Computed values

[HSE06+D3] C7BrF4N in Pna21, at 4 GPa: m_e* = 2.57 m_0
[EAM (force field)] AgCu5Ni in R3m, (0001)-plane biaxial strain: +2%: volume = 13.0 Å^3/atom
[PBEsol] Co5Mo in Cmmm, keeping the FeCo5 lattice: longitudinal wave speed c_L in a polycrystal = 6.679 km/s, polycrystalline transverse sound velocity = 3.743 km/s, Debye temperature Θ_D from the average sound velocity = 565.2 K
[r2SCAN] PdSiZr in P-62m: E_form = -1.00 eV atom⁻¹
[HSE06] Al9In3N2 in P-3m1: E_form = 0.04 eV atom⁻¹
[PBEsol] CoHfScZn in P4mm, in the ferromagnetic phase (remark: doubtful): magnetic moment per atom = 0.06 μB per atom
[r2SCAN+D3(BJ)] Ca3YPt4 in I4/mmm, +1.5% uniaxial strain along [001]: computed VBM–CBM gap = 0.00 eV
[SevenNet-l3i5 (machine-learned potential)] O4TiZr in P2/c, (010)-plane biaxial strain: -2%: volume = 10.9 Å^3/atom
[PBEsol] RuTa4W3 in Fmmm: E_form = -0.20 eV atom⁻¹
[SOGGA11] Ni4Ta in I4/m: volume = 12.8 Å^3/atom
[PET-OMat-S (machine-learned potential)] Hg3Mg2Si4Sr2Zn in Cm: volume = 22.4 Å^3/atom
[r2SCAN] CoMnNbSi2 in I-4m2 (remark: not the ground state; doubtful; without LO-TO splitting): highest optical phonon frequency at Γ = 536 cm-1
[PET-OMat-S (machine-learned potential)] Al8CoCu4Rh3 in Imm2: volume = 13.3 Å^3/atom
[r2SCAN] Ba2CuPt3Sn4 in P-4m2, under 1.5 GPa pressure: volumetric change = -1.697 %
[r2SCAN0] NV in I41md (remark: doubtful): computed VBM–CBM gap = 1.26 eV; vs observed: NV (NaCl type, Fm-3m): band gap 0 eV (a metal, no gap)
[PET-OMat-S (machine-learned potential)] CrPd12Zn3 in P4/mmm: single-crystal elastic constant C44 = 65.79 GPa, ν_VRH = 0.372, longitudinal wave speed c_L in a polycrystal = 4.141 km/s, polycrystalline transverse sound velocity = 1.872 km/s, Debye temperature Θ_D from the average sound velocity = 255.3 K
[PBEsol] Al2CrGe2Nb3 in P3m1 (remark: not the ground state): magnetic moment per atom = 0.17 μB per atom
[MS-PBEl] Au2CoNi2 in I4mm: electronic density of states near the Fermi level (within about 0.2 eV) = 0.896 states/eV per atom, spin polarization around the Fermi energy = -63.21 %, maximum atom-resolved spin moment = 1.914 Bohr magnetons
[DD-RSH-CAM] PbSbAsO6 in P312, on the lattice of BaSbAsO6: computed E_g (direct) = 5.293 eV
[MACE-MPA-0 (machine-learned potential)] CoTaTiW in F-43m: min. optical phonon freq. at Γ (imag. as negative) = 144.1 cm-1
[LDA (VWN)] Ge3La in P63/mmc (remark: doubtful): electronic density of states near the Fermi level (within about 0.2 eV) = 0.377 states/eV per atom
[MACE-MPA-0 (machine-learned potential)] D022 Pt3V: volume = 15.0 Å^3/atom; vs observed: volume 14.36 Å³/atom (diffraction)
[PBEsol] Al2Si2O7 in Fd-3m: bulk elastic modulus = 268 GPa
[PBEsol+DMFT] Co2MnPt in P4/mmm: maximum dynamically screened moment of a d shell in the paramagnetic state = 2.876 Bohr magnetons, highest instantaneous on-site magnetic moment of the d electrons = 3.246 Bohr magnetons
[r2SCAN-L] Nb2TaMo6 in C2/m: electronic density of states near the Fermi level (within about 0.2 eV) = 0.509 states/eV per atom
[PET-OMat-S (machine-learned potential)] Cu2S5Sc2 in P42/m: E_form = -0.91 eV atom⁻¹
[PET-OMat-S (machine-learned potential)] Hg2Pb3Te5 in R-3m: min. optical phonon freq. at Γ (imag. as negative) = -52.10 cm-1
[r2SCAN] CuAl2-type FeGe2: electronic density of states near the Fermi level (within about 0.2 eV) = 0.392 states/eV per atom, spin polarization around the Fermi energy = -9.74 %, maximum atom-resolved spin moment = 2.006 Bohr magnetons; vs observed: ordered moment 1.2 μB (for Fe)
[r2SCAN] Co3FeZn4 in P4/mmm, (001)-plane biaxial strain: +3%: electronic density of states near the Fermi level (within about 0.2 eV) = 0.418 states/eV per atom, spin polarization around the Fermi energy = -14.16 %, maximum atom-resolved spin moment = 2.764 Bohr magnetons, total energy per atom referenced to zero strain = 9.292 meV per atom, average of the two in-plane principal stresses (tension taken as positive) = 3.945 GPa
[LDA] SnSi5N8 in Pm (remark: doubtful: it includes the strain energy of another functional's geometry): E_form = -1.17 eV atom⁻¹
[SevenNet-l3i5 (machine-learned potential)] As3Hf8Ni4P in Cm, (001)-plane biaxial strain: +0.75%: volume = 17.2 Å^3/atom
[PBEsol] Ni7Rh in Fm-3m: volume = 10.9 Å^3/atom